Crystal & Space group & Case & measured & Theory & Result \\
\hline
NaPdPb & Fmmm & - & - & DFT-PBEsol & density of states within about 0.4 eV of the Fermi energy 0.380 states/eV per atom \\
MnW$_3$Co$_2$Ni$_2$ & Fmm2, orthorhombic & - & - & DFT-r2SCAN & density of states within about 0.4 eV of the Fermi energy 0.849 states/eV per atom \\
W3MoGeSi7 & Pm & neutral Si vacancy (site 6 of 7), 24-atom cell & - & rev-vdW-DF2 & density of states within about 0.4 eV of the Fermi energy 0.378 states/eV per atom \\
Pt$_5$NiGe$_3$Si & Amm2, orthorhombic & - & - & DFT (LDA) & density of states within about 0.4 eV of the Fermi energy 0.400 states/eV per atom \\
hcp cobalt & P6$_3$/mmc, hexagonal & - & ordered moment 1.71 μB (powder, for Co), plasma energy 3.97 eV (Drude fit by eye to infrared optical constants) & DFT-PBE & density of states within about 0.4 eV of the Fermi energy 0.982 states/eV per atom; spin polarization ratio near the Fermi energy -59.73 %; largest on-site spin moment 1.619 Bohr magnetons; isotropically averaged Drude plasma energy 6.283 eV; in-plane Drude plasma frequency 6.083 eV; Drude ħω_p (c-axis component) 6.664 eV \\
WNb$_3$ & Pmmm, orthorhombic & Re atom occupying a Nb lattice site (site 2 of 3), -0.8% (100) biaxial strain ({110} of the parent cubic lattice), 1 out of 24 replaced & - & DFT-r2SCAN & density of states within about 0.4 eV of the Fermi energy 0.890 states/eV per atom \\
face-centered cubic copper & - & - & - & vdW-DF-cx & density of states within about 0.4 eV of the Fermi energy 0.290 states/eV per atom \\
Hf$_3$W$_3$C$_5$ & Cm, monoclinic & - & - & DFT-r2SCAN & density of states within about 0.4 eV of the Fermi energy 0.343 states/eV per atom \\
Ni7Ag & Fm-3m & Co substituting for Ni (next to 2 Ag and 10 Ni), 14.3% Co & - & DFT-PBEsol & density of states within about 0.4 eV of the Fermi energy 1.468 states/eV per atom; spin polarization ratio near the Fermi energy -65.13 %; net spin magnetization integrated over the cell 4.818 Bohr magnetons; largest on-site spin moment 1.700 Bohr magnetons \\
TaW$_5$N$_6$ & P3m1, trigonal & O atom occupying a N lattice site (site 1 of 6), 16.7% O doping & - & DFT-PBE & density of states within about 0.4 eV of the Fermi energy 0.694 states/eV per atom \\
NbSSe & R3m, rhombohedral & - & - & GFN1-xTB (tight binding) & density of states within about 0.4 eV of the Fermi energy 1.041 states/eV per atom \\
C15 HfFe$_2$ & - & neutral vacant Hf site, 24 atoms/cell & - & SCAN & density of states within about 0.4 eV of the Fermi energy 0.695 states/eV per atom; spin polarization ratio near the Fermi energy -28.55 %; net spin magnetization integrated over the cell 29.03 Bohr magnetons; largest on-site spin moment 2.392 Bohr magnetons \\
Mg3ZnIn2 & Amm2 & - & - & DFT-PBE & density of states within about 0.4 eV of the Fermi energy 0.394 states/eV per atom; mixing enthalpy with respect to P-6m2 MgIn and P-6m2 MgZn 5.618 meV atom⁻¹ \\
Al$_3$Sn & I4/mmm, tetragonal & neutral vacant Sn site, 32 atoms/cell & - & PBE+D3(BJ) & density of states within about 0.4 eV of the Fermi energy 0.438 states/eV per atom \\
MgCu & P4mm, tetragonal & neutral Mg on the Cu site (13-fold site), 24 atoms/cell & - & DFT-PBEsol & density of states within about 0.4 eV of the Fermi energy 0.307 states/eV per atom \\
Pd$_6$Si$_2$Ge & P3, trigonal & - & - & DFT-PBEsol & density of states within about 0.4 eV of the Fermi energy 0.210 states/eV per atom \\